DFT results

* SrFe2As2 in I4/mmm: revPBE+D3 (remark: the same as without the splitting, since it is a metal in revPBE+D3) top Γ-point phonon frequency ν<sub>max</sub> with the long-range dipole-dipole (LO-TO) correction 303 cm-1
* wurtzite AlN in P63mc: PBE+D3 effective isotropic shear modulus μ 121 GPa, Young's modulus of a randomly oriented polycrystal 303 GPa, isotropic Poisson's ratio 0.249, C<sub>11</sub> 382 GPa, C<sub>12</sub> 136 GPa, C<sub>13</sub> 105 GPa; vs experimental value: shear modulus 127 GPa (typical polycrystalline ceramic, density 3.23 g/cm3), Young's modulus 350 GPa (hexagonal, ceramic, approximate), Poisson's ratio 0.25 (hexagonal, ceramic), C11 410 GPa, C12 140 GPa (wurtzite, 300 K), C13 100 GPa
* Hf<sub>2</sub>SnC MAX phase: r²SCAN0 lattice constant a 3.312 Å, c-axis length 14.469 Å; vs experimental value: a = 3.3, c = 14.4 Å
* cubic BaF2 in Fm-3m, on the r2SCAN structure: RPA atomisation energy per atom 5.21 eV atom⁻¹; vs experimental value: cohesive energy 5.31 eV per atom (heats of formation)
* zinc-blende GaP: vdW-DF3-opt2 E<sub>form</sub> -0.4 eV atom⁻¹; vs experimental value: formation enthalpy -100.2 kJ/mol, or -0.5193 eV/atom (zincblende, 298 K)
* α-CsCl: r²SCAN longitudinal acoustic velocity (v<sub>L</sub>) 2.89 km/s, shear wave velocity 1.66 km/s, Debye temperature T<sub>D</sub> 167 K; vs experimental value: longitudinal speed of sound 2.839 km/s (CsCl structure, polycrystal, derived from elastic constants and density, VRH average), transverse speed of sound 1.586 km/s (CsCl type, 298 K, Hill average from single-crystal constants, ultrasonic pulse), Debye temperature 174 K (CsCl type, calorimetric)
* mullite-type Bi<sub>2</sub>Ga<sub>4</sub>O<sub>9</sub>: rev-vdW-DF2 lattice constant a 7.961 Å, unit-cell parameter b 8.396 Å, c-axis length 5.962 Å; vs experimental value: a = 7.733, b = 8.173, c = 5.823 Å (293 K, diffraction, on the paper's own axes)
* SbSeI in Pnma, No. 62: r²SCAN atomic volume 34 Å3/atom; vs experimental value: volume 31.15 Å³/atom (diffraction)
* cubic NiSe<sub>2</sub>: LDA longitudinal acoustic velocity (v<sub>L</sub>) 5.13 km/s, shear wave velocity 2.70 km/s, Debye temperature T<sub>D</sub> 356 K; vs experimental value: Debye temperature 297 K (calorimetric, low-temperature limit)
* MnAl2O4 spinel in Fd-3m: MS2 lattice constant a 8.192 Å; vs experimental value: a = 8.258 Å (galaxite, spinel, 298 K, X-ray diffraction)
* cubic Laves phase LuFe<sub>2</sub>: HSEsol spin moment of lutetium 0.55 μ_B, spin moment of iron 2.92 μ_B; vs experimental value: ordered moment 1.67 μB (for Fe, polarized neutron scattering)
* marcasite-type OsP<sub>2</sub> in Pnnm, No. 58, at the r2SCAN geometry: G0W0 and the Wannier-Mott model, for the lowest exciton, which may be dark or indirect (remark: estimated for the indirect exciton, with the direct one at 1.49 eV, and with the binding by the Wannier–Mott model) calculated optical band gap energy 1.16 eV; vs experimental value: optical gap 1.2 eV (ceramic, 298 K, diffuse reflectance)
* fluorite TbO<sub>2</sub> in Fm-3m, No. 225, 4f electrons not frozen in the core: GGA-PBE spin moment of terbium 6.21 μ_B; vs experimental value: ordered moment 6.25 μB (for Tb)
* Li2O in Fm-3m: r²SCAN K<sub>0</sub> 87 GPa; vs experimental value: bulk modulus 82 GPa (300 K, from elastic constants by inelastic neutron scattering)
* hcp Gd in P6<sub>3</sub>/mmc, No. 194: r²SCAN K<sub>0</sub> 38 GPa; vs experimental value: bulk modulus 37.8 GPa (298 K, adiabatic)
* Cr in Im-3m: PET-OMat, Reuss's bound at 300 K, on a structure that the potential relaxed and DFT didn't K<sub>0</sub> 188 GPa; vs experimental value: bulk modulus 160 GPa (298 K)
* MgCu2 in Fd-3m: PET-OMAD, Reuss's bound at 300 K, on a structure that the potential relaxed and DFT didn't K<sub>0</sub> 89 GPa; vs experimental value: bulk modulus 87.99 GPa (298 K, adiabatic)
* D03 Fe<sub>3</sub>Ga in Fm-3m, No. 225: RPBE lattice constant a 5.833 Å; vs experimental value: a = 5.812 Å
* FeSi-type OsSi in P2<sub>1</sub>3, No. 198: optB88-vdW E<sub>form</sub> -0.2 eV atom⁻¹; vs experimental value: formation enthalpy -65.2 kJ/mol (298 K)
* CaIrO<sub>3</sub> in Cmcm, No. 63: r²SCAN+D3 spin moment of iridium 0.41 μ_B
* Cs2Hg6S7 in P42nm: revPBE+D3 E<sub>form</sub> -0.4 eV atom⁻¹
* rock-salt SrO in Fm-3m, No. 225, at the r2SCAN geometry: DD-r²SCANH with spin-orbit coupling calculated band gap 6.1 eV; vs experimental value: band gap 6.0 eV
* spinel Na<sub>2</sub>WO<sub>4</sub>: BEEF-vdW lattice constant a 9.271 Å; vs experimental value: a = 9.122 Å (cubic spinel, ceramic, 300 K, powder XRD)
* CoGa<sub>2</sub>O<sub>4</sub> in Imma, No. 74: r²SCAN+D3 (remark: in its own antiferromagnetic order) net spin moment 0.0 μB per atom
* K<sub>3</sub>Cu<sub>3</sub>Th<sub>2</sub>S<sub>7</sub> in Cmcm, No. 63, at the r2SCAN geometry: PBE0 calculated band gap 3.0 eV; vs experimental value: optical gap 2.49 eV (at an unstated temperature, by optical spectroscopy)
* NaCl-type LaTe: r²SCAN E<sub>form</sub> -1.8 eV atom⁻¹; vs experimental value: formation enthalpy -279.2 kJ/mol (298 K, Knudsen effusion mass spectrometry)
* manganese tungstate in P2/c, monoclinic: PBE0 (remark: the highest polar mode's) TO phonon frequency at Γ 879 cm-1
* CrB-type ZrNi: optB88-vdW E<sub>form</sub> -0.5 eV atom⁻¹; vs experimental value: formation enthalpy -101 kJ/mol, or -0.5234 eV/atom (298 K, direct synthesis calorimetry)
* cubic CdS in F-43m, No. 216: optB86b-vdW lattice constant a 5.866 Å; vs experimental value: a = 5.838 Å (zincblende)
* BaCrO<sub>4</sub> in Pnma, No. 62, at the r2SCAN geometry: B3LYP calculated direct band gap 4.72 eV; vs experimental value: band gap 2.63 eV
* RbTiO(AsO4) in Pna21: PBE+D3 lattice constant a 13.328 Å, unit-cell parameter b 6.724 Å, c-axis length 10.784 Å; vs experimental value: a = 13.218, b = 6.65, c = 10.761 Å (10 K, diffraction, on the paper's own axes)
* C16 Zr<sub>2</sub>Ni in I4/mcm, No. 140: HSE spin moment of nickel 0.24 μ_B